DFT (PBEsol) predicts that BaCo2Si2 (I4/mmm) has a ΔEf of -0.52 eV/atom.

r2SCAN meta-GGA predicts that ReMn3B4 (Pm) has a calculated bandgap of 0.00 eV.

PBEsol+DMFT at 600 K gives ferrous chloride (C2/m) (double counting: following, kelvin: 600) a relative spectral weight of the magnetic ions at the poorer edge of that gap of 94 %.

r2SCAN meta-GGA predicts that LuAuO2 (R-3m) has an ε_elec from r2SCAN of 5.44.

r2SCAN meta-GGA predicts that cubic Laves phase LaIr2 has a ρ of 15.22 g/cc, a ΔE vs. competing phases of -116 meV/atom, a cohesive energy (E_coh) of 6.84 eV/atom and a DOS(EF) of 0.31 per eV per atom.

r2SCAN+U+rVV10 predicts that K2Mn5Cl12 (C2/m) has an average volume per atom of 27.0 Å³/atom.

r2SCAN meta-GGA predicts that La3AuSb2Te3 (Pmmn) has a net magnetization of 0.00 Bohr magnetons per atom.

r2SCAN+rVV10 gives BaPd4P4 (I4/mmm) (no spin) a ΔEf of -0.52 eV/atom.

r2SCAN meta-GGA predicts that BaCaAlF7 (C2/m) has an average volume per atom of 13.5 Å³/atom. When BaCaAlF7 (P2/c) is measured, the volume is 13.59 Å³/atom (293 K, diffraction).

r2SCAN meta-GGA gives SrRh2As2 (P3221) a ΔEf of -0.89 eV/atom.

r2SCAN+U+rVV10 predicts that Mn2O(PO4) (C2/c) has a ΔEf of -2.29 eV/atom.

r2SCAN+rVV10 predicts that CsPd2Sb2 (I4/mmm) has a ρ of 6.68 g/cc, a ΔE vs. competing phases of 66 meV/atom, a cohesive energy (E_coh) of 3.53 eV/atom and a DOS(EF) of 0.47 per eV per atom.

HSE06 hybrid DFT predicts that elpasolite Cs2NaBiF6 has a calculated Eg^dir of 6.62 eV, a calculated electronic band gap Eg with SOC included of 5.23 eV, a ρ of 5.13 g/cc and a ΔE vs. competing phases of -13 meV/atom.

r2SCAN meta-GGA predicts that potassium hexafluorobismuthate (R-3) (no spin) has a ΔEf of -2.37 eV/atom.

r2SCAN meta-GGA predicts that Mg3Hf2Nb2S8 (Cm) has an average volume per atom of 17.6 Å³/atom.

PBE against the same mixture predicts that CsLa2I5 (I4/mcm) (compare: mixture) has a PBE energy relative to the mixture of competing phases of 40 meV/atom.

DFT (PBE) gives NaLaGe2 (Cmcm) an average volume per atom of 26.7 Å³/atom.

HSEsol predicts that LaCuMgSe3 (Cmcm) has a net magnetization of 0.00 Bohr magnetons per atom.

BEEF-vdW predicts that Mn2MoAl (Fm-3m) has a ρ of 7.53 g/cc and a DOS(EF) of 0.75 per eV per atom.

diffusion Monte Carlo on cohesion (with LDA's fixed nodes) gives Cs2K2OI2 (I4/mmm) a DMC cohesive energy of 2.79 eV/atom.

r2SCAN+U+rVV10 gives potassium pentafluoromanganate(III) (C2/c) a net magnetization of 0.00 Bohr magnetons per atom.

DFT (PBE) predicts that MgNi11H6 (P-3m1) has an average volume per atom of 8.2 Å³/atom.

DFT (PBE) predicts that Y3Sc3FePd2 (P-62m) has a ΔEf of -0.45 eV/atom.

r2SCAN meta-GGA predicts that LuHfTaB6 (P-6m2) has a bulk modulus B of 252 GPa.

r2SCAN meta-GGA gives CuAl2-type Zr2Ni a ΔEf of -0.30 eV/atom. In the lab, it shows a formation enthalpy of -93.61 kJ/mol (298 K, direct synthesis calorimetry).

r2SCAN+rVV10 gives OsWO2Cl6 (Pc) an average volume per atom of 21.3 Å³/atom.

r2SCAN+rVV10 predicts that VWO4 (C2/m) has a ρ of 7.87 g/cc, a ΔE vs. competing phases of -12 meV/atom, a cohesive energy (E_coh) of 6.61 eV/atom and a DOS(EF) of 0.19 per eV per atom.

r2SCAN meta-GGA gives HfNiBe (P-62m) a ΔEf of -0.40 eV/atom.

r2SCAN meta-GGA gives Cs2TlSbCl6 (Fm-3m) a net magnetization of 0.00 Bohr magnetons per atom.

r2SCAN+U predicts that Mg2NiMnO4 (Cc) has a max. atomic moment of 4.18 Bohr magnetons, a spontaneous magnetization of 0.00 T and an energy of the lowest non-ferromagnetic order relative to the ferromagnetic state of -61 meV per magnetic atom.

DFT (PBE) predicts that Fe5Ir3 (Im-3m) has a max. atomic moment of 2.78 Bohr magnetons, a spontaneous magnetization of 0.00 T, an absolute DOS spin polarization at EF of 0.0 % and an energy of the lowest non-ferromagnetic order relative to the ferromagnetic state of -5 meV per magnetic atom.

r2SCAN+rVV10 gives AgCuIBr (R3m) a ρ of 6.15 g/cc, a ΔE vs. competing phases of 28 meV/atom and a cohesive energy (E_coh) of 2.85 eV/atom.